Calculated properties

tin(IV) selenide in Ibam, No. 72
functional: HSE06@PBE
computed band-gap energy: 2.1 eV
experimental value: SnSe2 (P-3m1): band gap = 1.2 eV (300 K, optical absorption)

Al₆As₅Sb in P3m1, No. 156, under biaxial strain of -0.5% in the (0001) plane
functional: PBE
unit cell dimension a: 4.091 Å
cell length c: 20.22 Å
volumetric mass density: 3.730 g/cm3
mean nearest-neighbor separation: 2.494 Å
d_min(As–first shell): 2.479 Å
longest As–X distance (X = first-shell neighbor): 2.497 Å